DFT results

With GGA-PBEsol, we obtain for Cs3RbNa2As2 in P3m1 a lowest zone-center optical phonon frequency (negative if imaginary) of 35.49 cm⁻¹.
With LDA, we obtain for PdSe₂ in P2₁/c, #14 (remark: doubtful: it relaxed to a cell whose proportions differ from the given one's by over 8%) a lowest zone-center optical phonon frequency (negative if imaginary) of 57.10 cm⁻¹.
Calculations on β-Ge₃N₄ in P6₃/m, #176 (pressurized to 5 GPa) with r²SCAN+D3(BJ)-ATM yield a lowest zone-center optical phonon frequency (negative if imaginary) of 112.9 cm⁻¹, an average ε∞ of 4.673, an orientationally averaged refractive index in the long-wavelength limit of 2.162 and a birefringence Δn (ne − no) of 0.034. When Ge3N4 (Fd-3m) at ambient pressure is measured, the refractive index is 2.4 (Brillouin scattering combined with laser ultrasonics).
With GGA-PBEsol, we obtain for PdCuSc₂ in Fm3̄m, #225 a lowest zone-center optical phonon frequency (negative if imaginary) of 78.38 cm⁻¹, a λ of 0.419 and an electron mean free path at 300 K of 5.114 nm.
With PET-MAD-S 1.6+D3(BJ) (machine-learned potential), we obtain for Ga₂Mg₂Se₅ in P3̄m1, #164 a lowest zone-center optical phonon frequency (negative if imaginary) of 33.01 cm⁻¹, a lattice thermal conductivity at 300 K, averaged over x, y and z of 5.516 W/(m K), a κL (⊥ c, 300 K) of 7.755 W/(m K), a c-axis lattice thermal conductivity at 300 K of 1.037 W/(m K) and an average κL at 300 K (isotopically pure) of 5.672 W/(m K).
Calculations on SnZnMg in P6₃mc, #186 with PET-MAD-S 1.6 (machine-learned potential) yield a lowest zone-center optical phonon frequency (negative if imaginary) of 61.17 cm⁻¹.
With HSEsol, we obtain for Bi₂Mg₄O in I4/mmm, #139 a lowest zone-center optical phonon frequency (negative if imaginary) of 66.13 cm⁻¹.
With GGA-PBEsol, we obtain for CdCoNiPb in F-43m (on the lattice of CdRhNiPb) a lowest zone-center optical phonon frequency (negative if imaginary) of 98.47 cm⁻¹.
Calculations on MgGaNiRu in Pmmm, #47 with BEEF-vdW yield a lowest zone-center optical phonon frequency (negative if imaginary) of 111.7 cm⁻¹.
Calculations on Al₃Co in Cmcm, #63 with GGA-PBEsol yield a lowest zone-center optical phonon frequency (negative if imaginary) of 154.4 cm⁻¹, a λ of 0.338 and an electron mean free path at 300 K of 7.810 nm.
With HSE, we obtain for Zn₃HgCdS₅ in R3m, #160 a lowest zone-center optical phonon frequency (negative if imaginary) of 28.18 cm⁻¹.
With PET-OMAD-S (machine-learned potential), we obtain for Zn₄BeS₅ in R3m, #160 a lowest zone-center optical phonon frequency (negative if imaginary) of 50.94 cm⁻¹, a lattice thermal conductivity at 300 K, averaged over x, y and z of 22.36 W/(m K), a κL (⊥ c, 300 K) of 24.18 W/(m K) and an average κL at 300 K (isotopically pure) of 23.98 W/(m K).
With GGA-PBEsol, we obtain for ZrHf₂CN₂ in P3m1, #156 (-1.5% [112̄0] uniaxial strain) a lowest zone-center optical phonon frequency (negative if imaginary) of 102.2 cm⁻¹.
Calculations on GaAl3PAs3 in Cm (-0.5% biaxial strain in the (010) plane) with r²SCAN yield a lowest zone-center optical phonon frequency (negative if imaginary) of 74.27 cm⁻¹, an average ε∞ of 8.602 and an orientationally averaged refractive index in the long-wavelength limit of 2.933.
With GGA-PBEsol, we obtain for Mn₃Ta₂Si in R3̄m, #166 a lowest zone-center optical phonon frequency (negative if imaginary) of 151.7 cm⁻¹.
With r²SCAN, we obtain for TiYGe in P4/nmm, #129 (with the lattice vectors of YZrGe) a lowest zone-center optical phonon frequency (negative if imaginary) of 102.0 cm⁻¹.